InAuSb in F-43m by PBEsol => volume 24.6 A^3/atom
Al₅BNP₃As₂ in Pm by HSE06 => volume 17.6 A^3/atom
manganese iron gallium carbide Mn₆FeGaC₂ in Fm3̄m by r2SCAN (remark: doubtful) => volume 12.3 A^3/atom
WTi3S4Se4 in R3m by r2SCAN => volume 20.7 A^3/atom
Y-Ni-Al-Ga compound YNiAlGa in Cmc2₁ by r2SCAN => volume 17.4 A^3/atom
phenacite-type germanium(IV) nitride, ε_biax = +2% in the (112̄0) plane by HSE06 => volume 12.5 A^3/atom
Ca5Mg4Al in P4/mmm by PET-OMAD-S (machine-learned potential) => volume 28.9 A^3/atom
gold silver antimonide Au₅Ag₄Sb in P3m1, at 16 GPa by PET-OMat-S (machine-learned potential) => volume 18.5 A^3/atom
cesium monouranate (Cs₂UO₄) in Cmmm, +1% [100] uniaxial strain by PBEsol => volume 26.3 A^3/atom
barium lead hafnium oxide Ba₂Pb₄HfO₈ in I4/mmm, at 9 GPa by SG4 => volume 17.0 A^3/atom
plutonium monosulphide (PuS) in P6₃/mmc, wurtzite starting geometry by PBEsol => volume 25.7 A^3/atom; vs measured: PuS (Fm-3m): volume = 21.27 Å³/atom (diffraction)
In2Ga2STe5 in Cm by PBEsol => volume 31.2 A^3/atom
Ta-W compound TaW₂ in Fd3̄m by PBEsol => volume 17.0 A^3/atom
Ir-Ni-Cu-Al compound Ir₂NiCu₂Al₅ in Cm, ε_biax = -3% in the (010) plane by PET-OMAD-S (machine-learned potential) => volume 13.6 A^3/atom
γ-magnesium orthogermanate, at 7.5 GPa by rigid-ion Morse (force field) => volume 10.0 A^3/atom; vs measured: Mg2GeO4 (Fd-3m) at ambient pressure: volume = 10.01 Å³/atom (diffraction)
Ge₄S₂SeTe in R3m, 40% unlike-species pairs, R3m ordering by r2SCAN => volume 23.4 A^3/atom
cobalt nickel zirconium silicide CoNiZrSi₂ in F222 by HSE06 => volume 13.3 A^3/atom
Ta-W-Mo compound TaW₆Mo in P4/mmm by PBEsol => volume 15.8 A^3/atom
potassium ruthenium oxide KRuO₃ in Pm3̄m by PBEsol => volume 11.5 A^3/atom
Ti-Ir-Cu compound TiIrCu₄ in F4̄3m, ε_biax = -1.2% in the (001) plane by r2SCAN+rVV10+SOC => volume 12.1 A^3/atom
V-Mn-Fe-Mg compound VMnFeMg in F4̄3m by PET-OMat-S (machine-learned potential) => volume 13.2 A^3/atom
Ca-Cu-Bi compound CaCuBi in P6₃mc by PET-OMat-S (machine-learned potential) => volume 24.4 A^3/atom
C12H4N4S3 in Pna21, at 4.5 GPa by MACE-MPA-0+D3(BJ) (machine-learned potential) => volume 10.6 A^3/atom; vs measured: C12H4N4S3 (Pna21) at ambient pressure: volume = 12.41 Å³/atom (173 K, diffraction)
Ba4SnGe3O12 in P1, +2% biaxial strain in the (001) plane by PBEsol => volume 17.4 A^3/atom